First-principles data

AlBi2O6Sc (P4/mmm, No. 123) was studied in PBE, where its calculated band gap Eg equals 0.95 eV.

Within PBEsol, As2Ga2Sr (P21/c, No. 14) is found to have an atomic volume of 23.6 A^3/atom.

TiVWGe6 (P2) was studied in PBE, where its enthalpy of formation equals -0.18 eV/atom.

Cd3Na2Te4 (P-43m, No. 215) was studied in LDA (remark: without LO-TO splitting), where its highest optical phonon frequency at Γ equals 236 cm⁻¹.

Within PBEsol, BiCe2O2 (I4/mmm, No. 139) (+1.5% (100) biaxial strain) is found to have a degree of spin polarisation around EF of 88.28 %, a max. atomic spin moment ms of 0.584 Bohr magnetons, a strain energy per atom of 3.201 meV/atom and a mean in-plane normal stress in the tension-positive convention of 1.588 GPa.

aluminium nitride (AlN) (F-43m, No. 216) ([001] axis strained uniaxially by +2%) was studied in r2SCAN (remark: without LO-TO splitting), where its highest optical phonon frequency at Γ equals 665 cm⁻¹. As measured, AlN (F-43m) has a highest zone-centre phonon of 646 cm⁻¹ (film, infrared spectroscopic ellipsometry).

Within PBEsol, CuBS2 (I-42d) (+2.4% biaxial strain in the (001) plane) is found to have a calculated band gap Eg of 1.44 eV. In the lab, unstrained CuBS2 (I-42d) shows a band gap of 3.61 eV (powder, UV-Vis diffuse reflectance).

Within PBE, LiNa5S6 (Amm2, No. 38) (+1.6% (010) biaxial strain) is found to have a hole conductivity effective mass (directional harmonic mean) of 0.977 m₀.